DFT results

Calculations on ZrI2 [#194] with HSE06+D3 yield a volume of 28 Å^3/atom. Experiment gives ZrI2 (P21/m) a volume of 31.61 Å³/atom (diffraction). Calculations on Ba2LaP2 [#164] with optB86b-vdW yield a volume of 38 Å^3/atom.